BLYP run on InP (indium(III) phosphide) (remark: without LO-TO splitting) finished: highest-frequency Γ mode without LO–TO splitting = 267 cm⁻¹ [lab value: highest zone-centre phonon 304 cm⁻¹ (at room temperature, by Raman scattering, on a single crystal)]
revPBE+D3, Reuss's bound, as under hydrostatic pressure run on alunite (KAl3(SO4)2(OH)6) finished: B0 = 55 GPa
r²SCAN+D3 run on MgZn2-type HfMn2 finished: Hf spin moment = 0.21 μ_B, Mn spin moment = 3.10 μ_B
hybrid DFT (HSE06) run on Pb4V2O4(Se2O5)(SeO3)4 (space group Fdd2), based on the r2SCAN crystal structure finished: computed VBM–CBM gap = 3.60 eV
r²SCAN0 run on cubic mercuric telluride (space group F-43m) finished: isotropic shear modulus = 16.2 GPa, isotropic Young's modulus = 43.5 GPa, isotropic Poisson's ratio = 0.338, c11 = 57.2 GPa, c12 = 38.5 GPa, c13 = 38.5 GPa [lab value: shear modulus 14.6 GPa (290 K, Hill average from single-crystal stiffnesses), Young's modulus 39.4 GPa (290 K, Hill average from single-crystal stiffnesses), Poisson's ratio 0.35 (290 K, Hill average from single-crystal stiffnesses), C11 54.8 GPa (zincblende, 290 K), C12 38.1 GPa (zincblende, 290 K)]
DFT (r2SCAN) run on xenotime terbium orthophosphate finished: c33 = 381 GPa, c44 = 75.0 GPa, c66 = 16.6 GPa
r²SCAN+D3 run on γ-CuBr (space group F-43m) finished: zone-centre transverse optical phonon frequency = 141 cm⁻¹ [lab value: zone-centre TO phonon 16.8 meV, or 136 cm⁻¹ (zincblende, 4 K)]
DFT (PBEsol) run on Fe2Ge3 (space group P-4c2) finished: Fe spin moment = 0.00 μ_B